Computed values

* CdGeO2 (space group P4/nmm), on the lattice of CdSnO2: HSEsol calculated minimum direct band gap 2.703 eV
* W3MoS4Se4 (space group P3m1), -3% biaxial strain in the (0001) plane: HSEsol calculated minimum direct band gap 1.929 eV
* ordered InTe0.25Se0.25S0.5 (space group P3m1): rVV10 (remark: doubtful: the gap is so narrow that the bands may be crossed or inverted) calculated minimum direct band gap 0.130 eV
* wurtzite-derived MgGeN2, (100) plane strained biaxially by +1%: HSE06@PBE calculated minimum direct band gap 4.226 eV; vs lab value: MgGeN2 (Pna21): band gap 4.28 eV (film, optical transmittance)
* LiPSe2 (space group Cc), (100) plane strained biaxially by +2.4%: HSE06@PBE calculated minimum direct band gap 1.894 eV
* ordered W0.5Mo0.5Te2 (space group Cm), pressure: 1 GPa: HSE06@PBE calculated minimum direct band gap 1.373 eV
* cubic RuSe2, pressure: 6 GPa: HSEsol calculated minimum direct band gap 1.376 eV
* CoMnNb2Sb2 (space group R3m): LDA calculated minimum direct band gap 0.285 eV
* ordered In0.75Ga0.25Se0.75S0.25 (space group P3m1), +1.5% (0001) biaxial strain, out-of-plane dimension fixed: PBE+D3(BJ) calculated minimum direct band gap 0.236 eV
* GeZrO4 (space group P-4m2): HSE06@PBE calculated minimum direct band gap 2.571 eV
* SiGeSeS3 (space group P1): GLLB-SC calculated minimum direct band gap 3.588 eV
* O3-CoLiO2: r2SCAN calculated minimum direct band gap 1.911 eV
* Cd2SSe (space group P3m1), +1.5% biaxial strain in the (11-20) plane: HSE06@PBE calculated minimum direct band gap 1.435 eV
* ordered In0.5Ga0.5P0.5As0.5 (space group Pm), (100) plane strained biaxially by -3%: LDA calculated minimum direct band gap 0.236 eV
* PbHfSrBaO6 (space group Pmm2), same cell size and shape as BaSrHfTiO6: PBE calculated minimum direct band gap 2.778 eV
* ordered Ga0.5In1.5O3 (space group R-3): HSE06@PBE calculated minimum direct band gap 2.693 eV
* In6P3As2Sb (space group P3m1), (0001) plane strained biaxially by -1%: PBE0 calculated minimum direct band gap 0.415 eV
* ordered WS1.5Se0.5 (space group Pmn21): GLLB-SC calculated minimum direct band gap 1.913 eV
* ordered Na0.5Li0.5S (space group P63/mmc), (0001) plane strained biaxially by +2.25%: HSE06 calculated minimum direct band gap 2.170 eV
* ordered Hf0.5Zr0.5O2 (space group P21): GW (G0W0@PBE) calculated minimum direct band gap 5.370 eV
* cubic AlLaO3: HSE06@PBE calculated minimum direct band gap 5.343 eV; vs lab value: AlLaO3 (perovskite, R-3c): band gap 5.6 eV
* Hf2LaKO6 (space group Pmm2): r2SCAN calculated minimum direct band gap 4.357 eV
* ZrMoS4 (space group P-6m2): GFN1-xTB (tight binding) (remark: doubtful: it relaxed to a cell whose proportions differ from the given one's by over 8%) calculated minimum direct band gap 0.840 eV
* LiBr (space group Fm-3m), on the lattice of LiCl: GW (G0W0@PBE) calculated minimum direct band gap 8.293 eV; vs lab value: unstrained LiBr (rock salt, Fm-3m): band gap 7.6 eV (mostly low-temperature values)